Computed values

Within PET-OMAD-S+D3(BJ) (machine-learned potential), ordered InTe0.375Se0.375S0.25 [P3m1] (+4.5% shear strain between [1-100] and [0001]) is found to have a total energy per atom referenced to zero strain of 1.685 meV per atom and a shear stress component of 0.369 GPa. Within DFT-PBE, CoNi2As3 [Cmc2_1] is found to have an average volume per atom of 14 Å3/atom. CuGaSTe [R3m] (+2% uniaxial strain along [0001]) was studied in DFT-PBE (remark: doubtful: the gap is so narrow that the bands may be crossed or inverted), where its computed minimum vertical band gap equals 0.461 eV. CoCu2Ag3In6 [P2/m] was studied in DFT-PBE, where its density of states within about 0.4 eV of the Fermi energy equals 0.435 states/eV per atom. Within DFT-r2SCAN, CrAsO4 [I-4] is found to have a density of states within about 0.2 eV of the Fermi energy of 0.678 states/eV per atom, a spin polarization near E_F of 100 % and a largest local magnetic moment (spin contribution) of 2.348 μB. Within DFT-PBE, Li2PbTa2O7 [I4/mmm] is found to have a computed minimum vertical band gap of 2.855 eV. Pt3PdGeSi3 [Pm] (+1.5% biaxial strain in the (100) plane) was studied in DFT-r2SCAN, where its density of states within about 0.2 eV of the Fermi energy equals 0.245 states/eV per atom. MoTe2 [P21/m] (+2% biaxial strain in the (001) plane) was studied in PBE+D3(BJ), where its density of states within about 0.4 eV of the Fermi energy equals 0.384 states/eV per atom, its total energy per atom referenced to zero strain equals 8.974 meV per atom and its mean in-plane stress σ_∥ (positive = tensile) equals 3.003 GPa. A sheet of TiSSe (on the lattice of SnSSe) was studied in DFT-PBEsol (remark: doubtful), where its valence band maximum below the vacuum level equals 5.7 eV. ordered Hg0.5Zn0.5S0.5Se0.5 [Pmm2] was studied in DFT (LDA), where its ΔH_f equals -0.5 eV/atom. ScAlSi2O7 [C2] was studied in DFT-r2SCAN (remark: without LO-TO splitting), where its ω_max(Γ) equals 1103 cm^-1. Na2La2Zr3O10 [I4/mmm] was studied in B3LYP, where its computed band-gap energy equals 5.3 eV. Experiment gives unstrained SiO2 (P3221) a volume of 12.57 Å³/atom (diffraction). Within BKS (force field), SiO2 [I4_1/amd] (-2.4% uniaxial strain along [100]) is found to have an average volume per atom of 8 Å3/atom. Within DFT-HSE06, YCd4SbO4 [P4/mmm] is found to have a computed band-gap energy of 0.6 eV. Ga4Cl7 [R-3m] was studied in mBJ, where its harmonic mean of the directional hole effective masses equals 3.479 m_0. Within DFT-PBE, ordered Sn0.75Ge0.25O2 [P2] (+1% uniaxial strain along [010]) is found to have an average volume per atom of 12 Å3/atom. Within rSCAN, PbHf2W2S6 [P4/mmm] is found to have a computed band-gap energy of 0.0 eV. Within DFT (LDA), ordered TiS1.5Se0.5 [P3m1] (remark: doubtful: it includes the strain energy of another functional's geometry) is found to have a ΔH_f of -1.4 eV/atom. When unstrained BiOBr (P4/nmm) is measured, the volume is 20.64 Å³/atom (diffraction). PbFCl-type BiOBr (+1.5% uniaxial strain along [100]) was studied in MACE-MPA-0+D3(BJ) (machine-learned potential), where its average volume per atom equals 21 Å3/atom. Within DFT-PBEsol, Ta2NbWO8 [Imm2] (-1.6% biaxial strain in the (001) plane) is found to have a longest center-to-vertex distance in the O coordination polyhedron of 2.179 Å and an ε_zz (z normal to the (001) plane) of 2.500 %. Fe2Co2Pt [I4mm] was studied in DFT-PBE (remark: doubtful: it includes the strain energy of another functional's geometry), where its ΔH_f equals 0.0 eV/atom. PbBi2SnO6 [R3] was studied in DFT (LDA), where its ΔH_f equals -1.6 eV/atom. Within PET-OMat-S (machine-learned potential), Mn2PI [R-3m] is found to have a wavenumber of the lowest-lying optical phonon at the Brillouin zone centre (negative if imaginary) of -26.46 cm^-1. MgZn2O3 [P3m1] was studied in DFT (LDA), where its ΔH_f equals -2.0 eV/atom. Within PBE+U, GdPd2Ge [Pnma] is found to have a ΔH_f of -0.9 eV/atom. Within GFN1-xTB (tight binding), InGa2Al3P6 [Pm] (+0.5% biaxial strain in the (010) plane) is found to have an average volume per atom of 23 Å3/atom. Measurements on PtCu3 (Pm-3m) find a = 3.682 Å (ordered Cu3Au type). Within DFT-PBEsol, L12 PtCu3 is found to have a unit cell dimension a of 3.662 Å, a mass density of 13.04 g cm⁻³ and a mean nearest-neighbor separation of 2.590 Å. Within GW (G0W0@PBE), Ga2AlSbAs2 [I-4m2] is found to have a computed minimum vertical band gap of 0.850 eV. zinc-blende GaSb (+1% uniaxial strain along [111]) was studied in MACE-MPA-0 (machine-learned potential), where its wavenumber of the lowest-lying optical phonon at the Brillouin zone centre (negative if imaginary) equals 196.8 cm^-1. Within DFT-PBEsol, BaSb2 [Pa-3] (remark: without LO-TO splitting) is found to have an ω_max(Γ) of 199 cm^-1. BaCaTiO4 [I4mm] (+0.8% biaxial strain in the (100) plane) was studied in DFT-PBEsol, where its average volume per atom equals 14 Å3/atom. Within SCAN, LiCo6P4 [P-6m2] is found to have a density of states within about 0.4 eV of the Fermi energy of 0.508 states/eV per atom.